When Nb5Fe [Cmmm] is calculated with HSE06 hybrid DFT, the formation energy per atom is 0.2 eV atom⁻¹.
When Sr3La3AlGa2Si3 [C2] is calculated with DFT (PBEsol), the formation energy per atom is -0.5 eV atom⁻¹.
When Ag2Zn2AlGaSe6 [P1] is calculated with PET-MAD-S 1.6 (machine-learned potential), the formation energy per atom is -0.7 eV atom⁻¹.
When AlCdInO4 [R3m] is calculated with DFT (PBEsol), the formation energy per atom is -1.9 eV atom⁻¹.
We ran MS1 on MgCd3S3Se [Pm] and found that its formation energy per atom is -0.9 eV atom⁻¹.
We ran WC on LaCuNiGe2 [I-4m2] and found that its formation energy per atom is -0.7 eV atom⁻¹.
When SrYGa [I4/mmm] is calculated with r²SCAN+SOC, the formation energy per atom is -0.4 eV atom⁻¹.
We ran r²SCAN+D3(BJ) on Rb2Na2TiSe4 [C222] and found that its formation energy per atom is -1.4 eV atom⁻¹.
We ran r2SCAN meta-GGA on BaGaN [P4/nmm] and found that its formation energy per atom is -0.6 eV atom⁻¹.
When Li5NCl2 [Immm] is calculated with HSE06 hybrid DFT (remark: doubtful: it includes the strain energy of another functional's geometry), the formation energy per atom is -1.2 eV atom⁻¹.
We ran r²SCAN+rVV10+SOC on W2CSi [Imm2] and found that its formation energy per atom is 0.3 eV atom⁻¹.
We ran PET-OMAD-S (machine-learned potential) on Nb2Ru4Mo3 [P-3m1] and found that its formation energy per atom is 0.1 eV atom⁻¹.
When MgAl2Se4 [I-42m] is calculated with MS2 (remark: doubtful: it includes the strain energy of another functional's geometry), the formation energy per atom is -1.1 eV atom⁻¹.
When ordered PbS0.6Se0.4 [C2/m] is calculated with PBEsol+SOC (remark: doubtful: it includes the strain energy of another functional's geometry), the formation energy per atom is -0.5 eV atom⁻¹.
We ran DFT (PBEsol) on TiRuCN [Pmm2] and found that its formation energy per atom is -0.3 eV atom⁻¹.
We ran MS-B86bl on CaAlSiN3 [P2_1] and found that its formation energy per atom is -1.2 eV atom⁻¹.
We ran r2SCAN meta-GGA on Tl2CaGeS4 [I-42m] and found that its formation energy per atom is -0.9 eV atom⁻¹.
We ran DFT-LDA on WC-type TaC and found that its formation energy per atom is -0.3 eV atom⁻¹. Experiment gives TaC (Fm-3m) a formation enthalpy of -144.1 kJ/mol (compiled thermochemical value).
When CsLaS2 [R3m] is calculated with DFT (PBEsol), the formation energy per atom is -1.9 eV atom⁻¹.
When Nb2WB6 [R-3m] is calculated with PET-OMat-S (machine-learned potential), the formation energy per atom is -0.5 eV atom⁻¹.
When Mo2IrNi [Pmm2] is calculated with DFT (PBEsol), the formation energy per atom is -0.2 eV atom⁻¹.
When CsYTlInI6 [R3] is calculated with DFT (PBEsol), the formation energy per atom is -1.3 eV atom⁻¹.
When AgMnInSe3 [P1] is calculated with DFT (PBEsol), the formation energy per atom is -0.3 eV atom⁻¹.
We ran DFT-LDA on Ag3InCu2Sn2 [Amm2] and found that its formation energy per atom is 0.1 eV atom⁻¹.
We ran r2SCAN meta-GGA on Ta3Nb5AlGaGe2 [P1] and found that its formation energy per atom is -0.4 eV atom⁻¹.
When MgZn7S5Se3 [P3m1] is calculated with r2SCAN meta-GGA, the formation energy per atom is -1.0 eV atom⁻¹.
We ran HSE06 hybrid DFT on CaMgHf2O6 [Imm2] (remark: doubtful: it includes the strain energy of another functional's geometry) and found that its formation energy per atom is -3.4 eV atom⁻¹.
We ran HSE06 hybrid DFT on ordered In0.75Ga0.25Sb [R-3m] and found that its formation energy per atom is 0.0 eV atom⁻¹.
We ran DFT (PBEsol) on Y2SiMoO8 [I-4] and found that its formation energy per atom is -3.0 eV atom⁻¹.
We ran rev-vdW-DF2 on BSe [Fmm2] and found that its formation energy per atom is -0.1 eV atom⁻¹.
We ran SOGGA11 on Ga2PSb [C2/m] and found that its formation energy per atom is -0.1 eV atom⁻¹.
We ran r2SCAN meta-GGA on MgZn2Ge3As6 [C2] and found that its formation energy per atom is -0.2 eV atom⁻¹.